With rev-vdW-DF2, we obtain for MnNbCl6 [P-31m] a computed bandgap of 0.0 eV.
With DFT (PBEsol), we obtain for In3BN4 [P3m1] (remark: doubtful: the gap is so narrow that the bands may be crossed or inverted) a computed bandgap of 0.1 eV.
Calculations on AlGaO6Sc2 [Cm, #8] (constrained to the In2GaAlO6 lattice) with DFT (PBE) yield a computed bandgap of 3.1 eV.
With DFT (PBE), we obtain for TaNb3N4 [Pmm2] (+1.5% biaxial strain in the (001) plane) a computed bandgap of 0.0 eV.
With DFT (PBEsol), we obtain for CuPdTi2 [Pmm2, #25] (constrained to the Ti2PdAu lattice) a computed bandgap of 0.0 eV.
Calculations on Hf2ZrTiSi4 [Pmm2] with DFT (PBEsol) yield a computed bandgap of 0.0 eV.
Calculations on N3Sc2Y [P4/mmm, #123] with hybrid DFT (HSE06) yield a computed bandgap of 1.0 eV.
With DFT (PBE), we obtain for IrCuAl2 [Cmme] a computed bandgap of 0.0 eV.
Calculations on Si2TiZr [Pmn21, #31] (under biaxial strain of -0.5% in the (001) plane) with DFT (PBEsol) yield a computed bandgap of 0.0 eV.
Calculations on ThSbTe [P4/nmm] (-1% biaxial strain in the (100) plane) with DFT (PBEsol) yield a computed bandgap of 0.0 eV.
Calculations on Cd2S8SeTeZn8 [Pm, #6] (+1.5% uniaxial deformation along [100]) with DFT-LDA yield a computed bandgap of 0.4 eV.
With HSEsol, we obtain for CoPZr [F-43m, #216] a computed bandgap of 1.9 eV.
With DFT-LDA, we obtain for Ca2LaLiO12Ti4 [I4/mmm, #139] (pressurized to 16 GPa) a computed bandgap of 2.0 eV.
With DFT-LDA, we obtain for an atomically thin sheet of MoS2 (biaxial in-plane strain ε = -2.4%) a computed bandgap of 1.8 eV.
With HSE06@PBE, we obtain for BaCaHf2O6 [Amm2, #38] (constrained to the CaPbHf2O6 lattice) a computed bandgap of 5.5 eV.
With rVV10, we obtain for CaH4Rb2 [I4/mmm, #139] a computed bandgap of 3.2 eV.
With DFT-LDA, we obtain for B3GaN2P2 [Pmm2, #25] a computed bandgap of 0.5 eV.
Calculations on Mg3ZnO4 [R-3m] with DFT (PBEsol) yield a computed bandgap of 3.3 eV.
Calculations on HgMgO2 [P3m1, #156] with hybrid DFT (HSE06) yield a computed bandgap of 1.0 eV.
With HSE06@PBE, we obtain for AlAsInP [Pmm2, #25] a computed bandgap of 1.6 eV.
With PBEsol+SOC, we obtain for BaSrF4 [P4/mmm] (-1% biaxial strain in the (100) plane) a computed bandgap of 6.4 eV.
Calculations on Sn2S2SeTe [P3m1] (on the lattice of Mo2S2SeTe) with hybrid DFT (HSE06) yield a computed bandgap of 0.0 eV.
With DFT (r2SCAN), we obtain for cubic perovskite Cl3CsPb (under biaxial strain of +1.6% in the (001) plane) a computed bandgap of 2.6 eV.
Calculations on RhPtCuAl3 [Pmmm] with DFT (PBE) yield a computed bandgap of 0.0 eV.
Experiment gives TeZn (P63mc) a band gap of 2.3 eV (nanostructure, micro-photoluminescence of single nanowires at room temperature). Calculations on wurtzite TeZn with HSE03 yield a computed bandgap of 2.1 eV.
When unstrained Mg2O4Si (forsterite, Pnma) is measured, the band gap is 8.8 eV. With r²SCAN+D3(BJ), we obtain for Mg2O4Si [P-3m1, #164] (under biaxial strain of +3% in the (10-10) plane) a computed bandgap of 5.4 eV.
Calculations on Cl2Li5PS4 [Amm2, #38] (+1.5% uniaxial deformation along [010]) with GW (G0W0 from PBE) yield a computed bandgap of 4.8 eV.
With r²SCAN+rVV10, we obtain for BrPTi [P-6m2, #187] (under biaxial strain of -0.75% in the (0001) plane) (remark: doubtful: the gap is so narrow that the bands may be crossed or inverted) a computed bandgap of 0.1 eV.
With PBEsol+D3(BJ), we obtain for C9Ge5SiSn3 [P31m, #157] a computed bandgap of 1.1 eV.
With LDA (VWN), we obtain for BiSbSe4Sn [R3m, #160] (remark: doubtful: the gap is so narrow that the bands may be crossed or inverted) a computed bandgap of 0.1 eV.
Measurements on CSi (2H, P63mc) find a band gap of 3.2 eV. With PBE+D3(BJ), we obtain for CSi [P63/mmc, #194] a computed bandgap of 1.0 eV.
With DFT (PBEsol), we obtain for Ta2MoCo9 [R-3m] (+1.6% uniaxial strain along [0001]) a computed bandgap of 0.0 eV.